First-principles data

A sheet of MoPBr in P63mc (3 layers) was studied in DFT-LDA (remark: doubtful), where its work function equals 3.8 eV.
Within r2SCAN+SOC, the (100) surface of β-Sn in I41/amd (14.5 Å film) is found to have a work function of 4.2 eV. Experimentally, it has a work function of 4.4 eV ((100) face).
Within DFT-LDA, a 2D form of TaSnS2Se2 in Pm, No. 6 (number of layers: 2) is found to have a work function of 5.7 eV.
Within GGA-PBEsol, a (101) slab of BaCu2As2 in I4/mmm, No. 139 (11.8 Å slab) is found to have a work function of 4.5 eV.
A 2D form of Td-tungsten telluride (1-layer slab) was studied in rev-vdW-DF2, where its work function equals 4.6 eV. Experiment gives WTe2 (Pmn21) a work function of 4.9 eV ((001) face, laser ARPES).
A (11-20) slab of PtNiAl3 in P3m1, No. 156 (8.3 Å slab) was studied in GGA-PBE, where its work function equals 4.7 eV.
Within DFT-LDA, Bi substituting for Te in a sheet of HfSTe (14.3% Bi) (remark: doubtful) is found to have a work function of 5.1 eV.
A (10-11) slab of CoAl4 in R-3m, No. 166 (9.8 Å slab) was studied in GGA-PBE, where its work function equals 4.1 eV.
A 2D form of NbSSe in P63mc, No. 186 (1-layer slab) was studied in PBE+D3(BJ) (remark: doubtful), where its work function equals 5.8 eV.
A 2D form of HfZrSe2Te2 in Pm, No. 6 (number of layers: 2) was studied in DFT-LDA (remark: doubtful), where its work function equals 5.2 eV.
A (100) slab of Zr2Ga in I4/mcm, No. 140 (6.6 Å slab) was studied in optB88-vdW, where its work function equals 3.0 eV.
A (111) slab of L12 NbRu3 in Pm-3m, No. 221 (4.5 Å slab) was studied in GGA-PBEsol, where its work function equals 4.8 eV.
The (100) surface of SrAg2Si2 in I4/mmm (6.6 Å film) was studied in r2SCAN+D3(BJ), where its work function equals 3.8 eV.
Within GGA-PBEsol, a (100) slab of KNi2Se2 in I4/mmm, No. 139 (5.8 Å slab) is found to have a work function of 3.8 eV.
The (010) surface of PdNiSi2 in Pmmn (6.6 Å film) was studied in GGA-PBEsol, where its work function equals 4.8 eV.
Within GGA-PBEsol, the (110) surface of Fe2PtNi in Pmmm (8.5 Å film) is found to have a work function of 5.1 eV.
A (100) slab of Mo3Ag2 in C2/m, No. 12 (20.4 Å slab) was studied in DFT-LDA, where its work function equals 4.4 eV.
Within PW91, a (10-10) slab of RuNi in R-3m, No. 166 (6.1 Å slab) is found to have a work function of 4.6 eV.
Within r²SCAN, the (11-20) surface of TaNbC2 in P-6m2 (9.1 Å film) is found to have a work function of 3.9 eV.
A (11-20) slab of AuCd in R-3m, No. 166 (9.0 Å slab) was studied in GGA-PBEsol, where its work function equals 4.2 eV.
A (10-10) slab of Ti3CN2 in P-3m1, No. 164 (5.2 Å slab) was studied in GGA-PBEsol, where its work function equals 3.8 eV.
A sheet of TaWS4 was studied in revPBE, where its work function equals 5.7 eV.
Within GGA-PBE, a (010) slab of TiNbSi4 in Amm2, No. 38 (3.5 Å slab) is found to have a work function of 4.7 eV.
Within r²SCAN, a (001) slab of C49 zirconium disilicide (9.2 Å slab) is found to have a work function of 4.3 eV. In experiments on ZrSi2 (Cmcm), the work function is 4.1 eV.
Within r2SCAN+rVV10, a (100) slab of Ti2Mo2CN in I-4m2, No. 119 (6.3 Å slab) is found to have a work function of 4.1 eV.
Within GGA-PBE, a (010)-cut slab of Ba3Al2Si2 (~10 Å thick) is found to have a work function of 2.7 eV.
The (110) surface of rock-salt SnSe in Fm-3m (18.9 Å film) was studied in r²SCAN, where its work function equals 4.2 eV. When SnSe (Pnma) is measured, the work function is 3.9 eV.
A (11-20) slab of ZrWC in P3m1, No. 156 (7.8 Å slab) was studied in DFT-LDA, where its work function equals 3.6 eV.
Within PBE+D3(BJ), a 2D form of NbMoSe4 in Pmmn, No. 59 (number of layers: 4) is found to have a work function of 5.5 eV.
The (100) surface of Al3Sn in I4/mmm (10.6 Å film) was studied in GGA-PBEsol, where its work function equals 4.2 eV.
The (001) surface of SrRuO3 in Pnma (5.5 Å film) was studied in r²SCAN, where its work function equals 4.4 eV. When SrRuO3 (perovskite, Pnma) is measured, the work function is 5.2 eV.
Within WC, the (010) surface of Ta2W2Mo in Cm (4.5 Å film) is found to have a work function of 4.7 eV.